DFT results

Crystal	Space group	Case	lab value	Functional	Remark	Result
rhombohedral LiScSn2O6	R3, no. 146	on the lattice of LiAlSn2O6	-	DFT (r2SCAN)	without LO-TO splitting	highest zone-center phonon 767 cm⁻¹
tetragonal ordered Mg0.6Zn0.4O	I4/mmm, no. 139	at 6 GPa	-	GW (G0W0 from PBEsol)	-	calculated band gap 4.3 eV
cubic TiTaWCu	F-43m, no. 216	-	-	DFT (PBEsol)	-	phonon-limited resistivity at 300 K 25 μΩ cm
chalcopyrite silver aluminium sulfide	I-42d, no. 122	-1.2% biaxial strain in the (110) plane	unstrained AgAlS2 (I-42d): volume 20.80 Å³/atom (diffraction)	DFT (PBEsol)	-	volume 20 Å³ per atom
orthorhombic ZrTa2C	Cmmm, no. 65	-	-	optPBE-vdW	-	calculated band gap 0.0 eV
Al4PAs3	C2/m	-	-	hybrid DFT (HSE06)	-	volume 18 Å³ per atom
orthorhombic ordered NbW0.5Mo4.5	Immm, no. 71	-	-	PET-OMAD-S (machine-learned potential)	-	shear modulus (Hill average) 87.53 GPa; Young's modulus (Hill average) 234.7 GPa; highest zone-centre vibration of the computed cell 257.1 cm⁻¹; energy of mixing from NbMo3 and WMo3 in the Immm structure -3.523 meV/atom; Poisson's ratio (Hill average) 0.341; longitudinal speed of sound in a polycrystal 5.768 km/s
Pb2Zn3STe4	R3m	-	-	DFT (r2SCAN)	-	volume 33 Å³ per atom
MgBe5S2Te4	P3m1	-	-	hybrid DFT (HSE06)	-	electron effective mass 0.38 electron masses
orthorhombic PbSi7C2Ge6	Imm2, no. 44	-0.8% uniaxial strain along [001]	-	MACE-MPA-0 (machine-learned potential)	-	lowest optical phonon at the zone centre (negative if imaginary) 36.94 cm⁻¹
orthorhombic ScZnRhO4	Imma, no. 74	+1.5% biaxial strain in the (100) plane	-	DFT (r2SCAN)	doubtful	mean electronic relative permittivity 5.422; long-wavelength refractive index (mean over directions) 2.329
hexagonal GdCuO2	P63/mmc, no. 194	-	-	BLYP+U	-	magnetic moment 1.8 μB per atom
MoRuHg	I4mm	-	-	HSE12s	-	elastic constant C13 123.2 GPa; elastic constant C33 208.6 GPa; elastic constant C44 75.32 GPa; Poisson's ratio (Hill average) 0.286; longitudinal speed of sound in a polycrystal 4.520 km/s; transverse speed of sound in a polycrystal 2.475 km/s
tetragonal LaIrGa5	P4/mmm, no. 123	-	-	DFT (PBEsol)	-	lowest optical phonon at the zone centre (negative if imaginary) 74.75 cm⁻¹
orthorhombic CrCu3Te2Se2	Cmm2, no. 35	-	-	DFT (PBEsol)	-	density of states within about 0.4 eV of the Fermi level 0.372 states/eV per atom; spin polarisation near the Fermi level 84.66 %; shear modulus (Hill average) 17.32 GPa; Young's modulus (Hill average) 44.68 GPa; highest zone-centre vibration of the computed cell 316.0 cm⁻¹; largest spin moment on one atom 1.353 μB
monoclinic AsNS2F6	C2/m, no. 12	at 1.5 GPa	-	PET-OMat-S+D3(BJ) (machine-learned potential)	without LO-TO splitting	highest zone-center phonon 1517 cm⁻¹
La3TeS2	P-3m1	-	-	DFT (PBEsol)	-	phonon-limited resistivity at 300 K 30 μΩ cm
monoclinic Mg2LiInSe4	Cm, no. 8	-	-	DFT (r2SCAN)	doubtful	hole mass (harmonic mean over directions) 0.730 m_e
tetragonal CaZnLaAg	P4mm, no. 99	-	-	DFT (PBEsol)	-	lowest optical phonon at the zone centre (negative if imaginary) 82.74 cm⁻¹
monoclinic Co2NiSi3P6	C2, no. 5	+1.2% biaxial strain in the (010) plane	-	DFT (r2SCAN)	-	lattice constant a 11.94 Å; lattice constant b 4.894 Å; lattice constant c 7.394 Å; density 3.704 g/cm³; mean distance to the nearest neighbour 2.188 Å; shortest distance from Ni to its first shell of neighbours 2.193 Å
BeCu2SnSe2S2	C2	-	-	GW (G0W0 from r2SCAN)	-	calculated band gap 1.1 eV
AgAu5Ga2	I4/mmm	-	-	DFT (PBEsol)	-	volume 17 Å³ per atom
tetragonal InAl2P2Sb	I-4m2, no. 119	-	-	DFT (PBEsol)	-	volume 25 Å³ per atom
tetragonal YAg2GaS4	I-4, no. 82	-	-	MACE-MPA-0 (machine-learned potential)	-	formation energy -0.8 eV per atom
monoclinic VMoSi3Ge	Cm, no. 8	+4.5% biaxial strain in the (100) plane	-	optB88-vdW	-	calculated band gap 0.0 eV
davemaoite (calcium metasilicate)	Pm-3m, no. 221	-	-	hybrid DFT (HSE06)	-	calculated band gap 5.8 eV
hexagonal magnesium germanium nitride	P63/mmc, no. 194	-	MgGeN2 (Pna21): band gap 4.28 eV (film, optical transmittance)	DFT (r2SCAN)	-	calculated smallest direct gap 0.717 eV
monoclinic HfSnS2Se2	Cm, no. 8	-3% uniaxial strain along [001]	-	r2SCAN+D3(BJ)	-	longest distance from Sn to its first shell of neighbours 2.653 Å; mean transverse strain 0.752 %
NbAuAl	I4mm	-	-	rSCAN	-	volume 17 Å³ per atom
orthorhombic B4P3N	Imm2, no. 44	+2% biaxial strain in the (010) plane	-	rVV10	-	volume 16 Å³ per atom
InAl3As2SbP	Pm	-	-	DFT (r2SCAN)	-	electron effective mass 0.15 electron masses
monoclinic ordered Sn0.5Ge0.25Si0.25	C2, no. 5	+2.4% uniaxial strain along [100], other dimensions held	-	PET-OMat-S (machine-learned potential)	-	energy relative to the unstrained cell 4.695 meV/atom; uniaxial stress, positive in tension 2.173 GPa